Compound; Symmetry; measured; Functional; Result
CaAsS3; C2/m; -; r²SCAN+rVV10; net magnetic moment μ 0.00 μB per atom
ordered Mg0.25Zn0.75S; I-42m; Mg0.25Zn0.75S (alloy, P63mc): band gap = 3.95 eV (film, 300 K, optical transmission); r2SCAN; calculated bandgap 3.00 eV
Pt3TmSi2; C2/m; -; r2SCAN; average volume per atom 16.5 Å³/atom
Pd3K2Te4; Fmmm; -; r²SCAN+rVV10; E_f -0.68 eV atom⁻¹
ordered Hf0.5Zr0.5N (10-14); R-3m; -; r²SCAN+rVV10; surface energy 1.92 J/m2
Sc2GeS; I41/amd; -; r2SCAN; E_f -1.54 eV atom⁻¹
Sn3CaO4; P-62c; -; HSE06; "calculated minimum direct energy gap 2.05 eV; calculated E_gap with SO coupling 2.04 eV"
ZnCu2GeTe3S (101); P1; -; r2SCAN; surface energy 0.36 J/m2